Formula	Space group	System	Theory	Remark	Result	experiment
Cs3Sc(BO3)2	P21	-	r²SCAN	-	incompressibility 27 GPa	-
wurtzite AlP	P63mc	(21-30) surface	r2SCAN+rVV10	-	specific surface energy 1.08 J/m²	-
YZrRh(001) surface	#62	-	PBEsol	-	specific surface energy 1.46 J/m²	-
AgCuMgGeTe4	#82	temperature: 900, bands: hse06, carriers: electrons, doping: 19	strained cells' stresses (r2SCAN+rVV10)	-	longitudinal elastic stiffness given to AMSET 71 GPa	-
SrMn2O3	Immm	-	r2SCAN+U	-	incompressibility 117 GPa	-
TaWNi2B2	#31	-	Meep, on r2SCAN	-	contrast for dense lines and spaces on the mask 95.2 %; mask ΔBF between two pitches 5.9 nm	-
PtSbAs	#29	-	HSE06	-	mean atomic volume 20.1 Å^3/atom	-
B3 beryllium telluride	-	-	an optimally tuned hybrid with spin-orbit coupling	-	computed energy gap 2.78 eV	band gap 2.7 eV (zincblende)
IrV2O6	#136	-	r²SCAN	-	largest atomic magnetic moment 0.61 μ_B; volume magnetization μ0M 0.13 T; spin polarization ratio at the Fermi energy (absolute value) 100 %; energy of the lowest non-ferromagnetic order relative to the ferromagnetic state 9 meV per magnetic atom	-
CuAs2	#29	temperature: 300	r²SCAN	-	c-axis lattice thermal conductivity at 300 K from the Boltzmann transport equation with r2SCAN 1.40 W/(m K)	-
Ga3AlAs4(11-21) surface	#156	-	r2SCAN+rVV10	may be polar	specific surface energy 0.99 J/m²	-
Zn2GaAl(0001) surface	#166	-	r2SCAN+rVV10	-	specific surface energy 0.53 J/m²	-
MgB2C2(001) surface	#64	-	r²SCAN	-	electron work function 3.74 eV	-
TlBa3Cu8Te2Se6	#123	-	r²SCAN	-	ρ_calc 6.81 g cm⁻³; decomposition energy (negative if stable) 55 meV per atom; energy of cohesion 3.74 eV per atom; electronic density of states at the Fermi level N(EF) 0.54 per eV per atom	-
CaBi2Ta2O9	C2/m	-	r2SCAN+rVV10	-	incompressibility 90 GPa	-
CdGa18P18S	P1	-	r2SCANh, of the electrons alone, at long wavelengths	-	optical anisotropy Δn 0.003; refractive index (RI) 2.969	-
GaSn7	#215	-	r²SCAN	-	electrical resistivity of a square nanowire 8 nm wide at 300 K (r2SCAN) 67.5 uOhm cm	-
CaAlTiN3	Cmcm	(130) surface	r²SCAN	perhaps lowered by a distortion	specific surface energy 0.95 J/m²	-
NbS2 (niobium disulfide)	#166	-	r2SCAN+D4	-	formation energy -1.19 eV per atom	NbS2 (phase not stated): formation enthalpy -356 kJ/mol, or -1.23 eV/atom (298.15 K)
Sn3AsTe2(01-12) surface	#164	-	PBEsol	-	specific surface energy 0.29 J/m²	-
AcOI (actinium oxyiodide)	#129	-	HSE06	-	computed energy gap 4.81 eV	-
PbP	Fm-3m	-	r²SCAN	-	current spin polarization (I_maj − I_min)/(I_maj + I_min) 0.00 %; min. plasma freq. over all directions 8.34 eV; largest principal plasma frequency 8.34 eV; ρλ figure of merit 9.7 10⁻¹⁶ Ω m²; product of bulk resistivity and mean free path along the most favourable axis 9.7 10⁻¹⁶ Ω m²; worst-axis ρλ product 9.7 10⁻¹⁶ Ω m²	-
Zr4N3(101) surface	#123	-	PBEsol	-	specific surface energy 2.10 J/m²	-
Ba3SrZr4O12	#63	-	r²SCAN	without LO-TO splitting	top zone-centre optical mode 798 cm⁻¹	-
TaZn2Ga	#123	-	r²SCAN	-	formation energy -0.19 eV per atom	-
MgIn2S4 (magnesium indium sulfide)	#227	-	HSE06	-	formation energy -0.95 eV per atom	-
Cd2Ge2AsP3(310) surface	#5	-	r²SCAN	may be polar	specific surface energy 0.77 J/m²	-
CsRbSnSiTe4	#14	-	HSE06	-	computed energy gap 1.95 eV	-
CaSc4O6	#12	-	r²SCAN	-	ρ_calc 3.96 g cm⁻³; energy of cohesion 6.59 eV per atom; electronic density of states at the Fermi level N(EF) 0.33 per eV per atom	-
LiPdCrO4	#10	-	r2SCAN+U	-	largest atomic magnetic moment 2.44 μ_B; volume magnetization μ0M 0.00 T; energy of the lowest non-ferromagnetic order relative to the ferromagnetic state -17 meV per magnetic atom	-
GaO (gallium monoxide)	#61	-	r²SCAN	-	incompressibility 82 GPa	-
ScTi7O12	#29	-	r²SCAN	-	mean atomic volume 10.7 Å^3/atom	-